DFT results

Formula  Space group  Functional  Volume per atom [Å³/atom]  experimental value
Cd5S3Se2  R-3m  MACE-MPA-0 (machine-learned potential)  22  -
Sn3PbO8  Cmmm  SevenNet-0 (machine-learned potential)  13  -
Pb3SnCGe3  Amm2  DFT (PBEsol)  27  -
gallium nitride  -  DFT (PBE)  12  volume = 11.52 Å³/atom (diffraction)
antimony oxybromide  P4/nmm  PBE+D3(BJ)  20  -
Ta4SiC3  Pm-3m  DFT (PBE)  13  -
GaIn2PAs2  Imm2  MACE-MPA-0 (machine-learned potential)  27  -
NbTiZrN3  Imm2  DFT (PBEsol)  11  -